Calculated properties

PBEsol gives CrZrCN [R3m] (-0.5% biaxial strain in the (0001) plane) (remark: not the ground state) an a-axis length of 3.127 angstrom, a lattice parameter c of 14.64 angstrom, a calculated density of 6.800 g cm⁻³, a mean distance to the closest neighbouring atom of 2.130 angstrom, a minimum first-shell coordination distance d_min of C of 2.070 angstrom and a longest C bond length in the first coordination shell of 2.278 angstrom.
PBEsol gives the lithium copper indium telluride LiCuIn2Te4 [I-4, No. 82] an a-axis length of 6.254 angstrom, a lattice parameter c of 12.61 angstrom, a calculated density of 5.460 g cm⁻³, a mean distance to the closest neighbouring atom of 2.638 angstrom, a minimum first-shell coordination distance d_min of Te of 2.557 angstrom and a longest Te bond length in the first coordination shell of 2.813 angstrom.
PBEsol gives NiMn [Amm2] (at 15 GPa) an a-axis length of 3.934 angstrom, a unit cell dimension b of 2.436 angstrom, a lattice parameter c of 4.179 angstrom, a calculated density of 9.426 g cm⁻³, a mean distance to the closest neighbouring atom of 2.414 angstrom and a minimum first-shell coordination distance d_min of Mn of 2.414 angstrom.
PBE gives Se [C2/m, No. 12] (under an applied pressure of 4.5 GPa) an a-axis length of 6.649 angstrom, a unit cell dimension b of 3.760 angstrom, a lattice parameter c of 5.162 angstrom, a calculated density of 6.098 g cm⁻³, a mean distance to the closest neighbouring atom of 2.658 angstrom and a closest interatomic contact involving selenium of 2.645 angstrom. Experimentally, Se (α, blue, hexagonal, P3121) at ambient pressure has a density of 4.79 g/cm³ (293 K).
PBE gives the vanadium bismuth antimonide V6BiSb [P-6m2, No. 187] (+1% equibiaxial strain in (11-20)) an a-axis length of 5.694 angstrom, a lattice parameter c of 4.650 angstrom, a calculated density of 8.170 g cm⁻³, a mean distance to the closest neighbouring atom of 2.543 angstrom, a minimum first-shell coordination distance d_min of Sb of 2.813 angstrom and a longest Sb bond length in the first coordination shell of 2.970 angstrom.
PBEsol predicts that Li2NbOsS6 [R-3] has an a-axis length of 6.111 angstrom, a lattice parameter c of 15.85 angstrom, a calculated density of 4.755 g cm⁻³, a mean distance to the closest neighbouring atom of 2.360 angstrom, a minimum first-shell coordination distance d_min of Nb of 2.419 angstrom and a longest Nb bond length in the first coordination shell of 2.419 angstrom.
PBE predicts that intermetallic Zn3Ga [Immm, No. 71] (+2% equibiaxial strain in (001)) has an a-axis length of 2.662 angstrom, a unit cell dimension b of 5.084 angstrom, a lattice parameter c of 9.897 angstrom, a calculated density of 6.592 g cm⁻³, a mean distance to the closest neighbouring atom of 2.662 angstrom and a minimum first-shell coordination distance d_min of Ga of 2.662 angstrom.
PBE predicts that ordered Hf0.25Zr0.75O2 [Pmm2, No. 25] (-0.8% equibiaxial strain in (100)) has an a-axis length of 3.640 angstrom, a unit cell dimension b of 7.175 angstrom, a lattice parameter c of 5.236 angstrom, a calculated density of 7.044 g cm⁻³, a mean distance to the closest neighbouring atom of 2.074 angstrom and a minimum first-shell coordination distance d_min of Hf of 2.068 angstrom.
r2SCAN predicts that the vanadium hydride V2H [C222, No. 21] (-1.6% equibiaxial strain in (100)) has an a-axis length of 3.123 angstrom, a unit cell dimension b of 4.283 angstrom, a lattice parameter c of 4.287 angstrom, a calculated density of 5.959 g cm⁻³, a mean distance to the closest neighbouring atom of 1.760 angstrom and a minimum first-shell coordination distance d_min of V of 1.760 angstrom.
PBEsol gives ordered Nb0.8Ta0.2N [P-6m2, No. 187] (+1% [0001] uniaxial strain) an a-axis length of 2.927 angstrom, a lattice parameter c of 14.44 angstrom, a calculated density of 9.648 g cm⁻³, a mean distance to the closest neighbouring atom of 2.221 angstrom, a minimum first-shell coordination distance d_min of N of 2.219 angstrom and a longest N bond length in the first coordination shell of 2.229 angstrom.
PBEsol predicts that TiNbGe2Si2 [F222, No. 22] has an a-axis length of 4.887 angstrom, a unit cell dimension b of 8.430 angstrom, a lattice parameter c of 8.670 angstrom, a calculated density of 6.364 g cm⁻³, a mean distance to the closest neighbouring atom of 2.572 angstrom and a minimum first-shell coordination distance d_min of Ge of 2.558 angstrom.
r2SCAN+D3(BJ) gives H2TeO4 [P212121, No. 19] (-2.25% equibiaxial strain in (001)) an a-axis length of 4.541 angstrom, a unit cell dimension b of 7.518 angstrom, a lattice parameter c of 8.781 angstrom, a calculated density of 4.289 g cm⁻³, a mean distance to the closest neighbouring atom of 1.320 angstrom and a minimum first-shell coordination distance d_min of H of 0.985 angstrom.
PBE predicts that YScSi2O7 [C2] (+0.5% biaxial strain in the (001) plane) has an a-axis length of 6.784 angstrom, a unit cell dimension b of 8.820 angstrom, a lattice parameter c of 4.713 angstrom, a calculated density of 3.637 g cm⁻³, a mean distance to the closest neighbouring atom of 1.742 angstrom and a minimum first-shell coordination distance d_min of Sc of 2.131 angstrom.
PBEsol gives TiV3O8 [C2/m] an a-axis length of 9.100 angstrom, a unit cell dimension b of 5.682 angstrom, a lattice parameter c of 4.552 angstrom, a calculated density of 4.639 g cm⁻³, a mean distance to the closest neighbouring atom of 1.903 angstrom and a β (conventional cell) of 90.30 °.
r2SCAN predicts that the potassium lanthanum hafnium oxide KLaHf2O6 [Fm-3m, No. 225] (under an applied pressure of 9 GPa) has an a-axis length of 8.095 angstrom, a calculated density of 7.899 g cm⁻³, a mean distance to the closest neighbouring atom of 2.192 angstrom, a minimum first-shell coordination distance d_min of O of 2.024 angstrom, a longest O bond length in the first coordination shell of 2.024 angstrom and a volumetric change of -4.434 %.
PBEsol gives the hafnium tungsten titanium silicide HfWTi2Si4 [Pm, No. 6] (+1.5% equibiaxial strain in (001)) an a-axis length of 5.068 angstrom, a unit cell dimension b of 3.739 angstrom, a lattice parameter c of 6.370 angstrom, a calculated density of 7.847 g cm⁻³, a mean distance to the closest neighbouring atom of 2.506 angstrom and a minimum first-shell coordination distance d_min of Hf of 2.635 angstrom.
PBEsol gives ordered YSc0.5In0.5N2 [C2/m, No. 12] (-2.4% [001] uniaxial strain) an a-axis length of 10.98 angstrom, a unit cell dimension b of 3.371 angstrom, a lattice parameter c of 5.669 angstrom, a calculated density of 6.324 g cm⁻³, a mean distance to the closest neighbouring atom of 2.297 angstrom and a minimum first-shell coordination distance d_min of In of 2.336 angstrom.
PBE predicts that MgZnO2 [P3m1] has an a-axis length of 3.300 angstrom, a lattice parameter c of 5.208 angstrom, a calculated density of 4.114 g cm⁻³, a mean distance to the closest neighbouring atom of 1.996 angstrom, a minimum first-shell coordination distance d_min of Mg of 1.985 angstrom and a longest Mg bond length in the first coordination shell of 2.003 angstrom.
r2SCAN gives the niobium chromium aluminum carbide NbCrAlC [P-6m2, No. 187] (+1.6% equibiaxial strain in (11-20)) an a-axis length of 3.020 angstrom, a lattice parameter c of 13.45 angstrom, a calculated density of 5.823 g cm⁻³, a mean distance to the closest neighbouring atom of 2.234 angstrom, a minimum first-shell coordination distance d_min of Nb of 2.183 angstrom and a longest Nb bond length in the first coordination shell of 2.199 angstrom.
PBE+D3(BJ) predicts that the niobium tin sulfide NbSnS4 [C2/m, No. 12] (+0.8% equibiaxial strain in (100)) has an a-axis length of 12.80 angstrom, a unit cell dimension b of 3.541 angstrom, a lattice parameter c of 6.497 angstrom, a calculated density of 4.439 g cm⁻³, a mean distance to the closest neighbouring atom of 2.494 angstrom and a minimum first-shell coordination distance d_min of S of 2.462 angstrom.
PBE predicts that AuCu5Sn6 [C2/m] has an a-axis length of 12.65 angstrom, a unit cell dimension b of 4.217 angstrom, a lattice parameter c of 9.038 angstrom, a calculated density of 8.451 g cm⁻³, a mean distance to the closest neighbouring atom of 2.634 angstrom and a β (conventional cell) of 90.40 °.
PBEsol gives Rb2GeS3 [C2/m] (+1.5% biaxial strain in the (001) plane) an a-axis length of 13.64 angstrom, a unit cell dimension b of 6.934 angstrom, a lattice parameter c of 9.631 angstrom, a calculated density of 3.066 g cm⁻³, a mean distance to the closest neighbouring atom of 2.574 angstrom and a minimum first-shell coordination distance d_min of Ge of 2.172 angstrom.
PBEsol gives intermetallic WMo5 [P4/mmm, No. 123] (-1.6% [001] uniaxial strain) an a-axis length of 3.148 angstrom, a lattice parameter c of 9.259 angstrom, a calculated density of 12.01 g cm⁻³, a mean distance to the closest neighbouring atom of 2.708 angstrom, a minimum first-shell coordination distance d_min of Mo of 2.706 angstrom and a longest Mo bond length in the first coordination shell of 2.712 angstrom.
PBE predicts that Si6CSn5 [Cm, No. 8] (+1.2% [100] uniaxial strain) has an a-axis length of 17.22 angstrom, a unit cell dimension b of 3.188 angstrom, a lattice parameter c of 9.814 angstrom, a calculated density of 4.777 g cm⁻³, a mean distance to the closest neighbouring atom of 2.357 angstrom and a minimum first-shell coordination distance d_min of Sn of 2.341 angstrom.
PBEsol predicts that the tungsten molybdenum oxide W2MoO9 [Cmmm, No. 65] (+3% equibiaxial strain in (100)) has an a-axis length of 7.319 angstrom, a unit cell dimension b of 13.15 angstrom, a lattice parameter c of 3.906 angstrom, a calculated density of 5.368 g cm⁻³, a mean distance to the closest neighbouring atom of 1.920 angstrom and a minimum first-shell coordination distance d_min of O of 1.887 angstrom.
PBE gives NbNO [I41md, No. 109] (under an applied pressure of 8 GPa) an a-axis length of 3.909 angstrom, a lattice parameter c of 10.05 angstrom, a calculated density of 5.317 g cm⁻³, a mean distance to the closest neighbouring atom of 1.929 angstrom, a minimum first-shell coordination distance d_min of O of 1.960 angstrom and a longest O bond length in the first coordination shell of 1.960 angstrom.
r2SCAN gives ordered Mg0.25Hg0.5Zn0.25O [Pmmm, No. 47] (under an applied pressure of 4 GPa) an a-axis length of 3.270 angstrom, a unit cell dimension b of 4.583 angstrom, a lattice parameter c of 6.524 angstrom, a calculated density of 9.423 g cm⁻³, a mean distance to the closest neighbouring atom of 2.291 angstrom and a minimum first-shell coordination distance d_min of Mg of 2.291 angstrom.
PBEsol gives GeSi3O8 [P-4] (+0.8% biaxial strain in the (001) plane) an a-axis length of 5.010 angstrom, a lattice parameter c of 7.404 angstrom, a calculated density of 2.546 g cm⁻³, a mean distance to the closest neighbouring atom of 1.635 angstrom, a minimum first-shell coordination distance d_min of O of 1.626 angstrom and a longest O bond length in the first coordination shell of 1.736 angstrom.
LDA gives theta-Al2O3 [C2/m, No. 12] (-0.8% [010] uniaxial strain) an a-axis length of 11.75 angstrom, a unit cell dimension b of 2.876 angstrom, a lattice parameter c of 5.600 angstrom, a calculated density of 3.689 g cm⁻³, a mean distance to the closest neighbouring atom of 1.779 angstrom and a minimum first-shell coordination distance d_min of O of 1.748 angstrom. As measured, Al2O3 (C2/m) has a = 11.854, b = 2.904, c = 5.622 Å (neutron powder diffraction, on the paper's own axes). As measured, unstrained Al2O3 (θ, C2/m) has a density of 3600 kg/m³ (approximate value).
PBE predicts that the praseodymium cobalt germanide PrCo6Ge6 [Cmcm, No. 63] has an a-axis length of 7.940 angstrom, a unit cell dimension b of 17.80 angstrom and a lattice parameter c of 5.139 angstrom.
PBE predicts that ordered In0.5Al0.5As0.5Sb0.5 [R3m, No. 160] has an a-axis length of 4.396 angstrom, a lattice parameter c of 21.41 angstrom, a calculated density of 4.707 g cm⁻³, a mean distance to the closest neighbouring atom of 2.585 angstrom, a minimum first-shell coordination distance d_min of Sb of 2.692 angstrom and a longest Sb bond length in the first coordination shell of 2.865 angstrom.
PBE predicts that TaNbC [P3m1] (-1.2% uniaxial strain along [1-100]) has an a-axis length of 3.104 angstrom, a lattice parameter c of 24.95 angstrom, a calculated density of 11.31 g cm⁻³, a mean distance to the closest neighbouring atom of 2.183 angstrom, a minimum first-shell coordination distance d_min of Nb of 2.182 angstrom and a longest Nb bond length in the first coordination shell of 2.203 angstrom.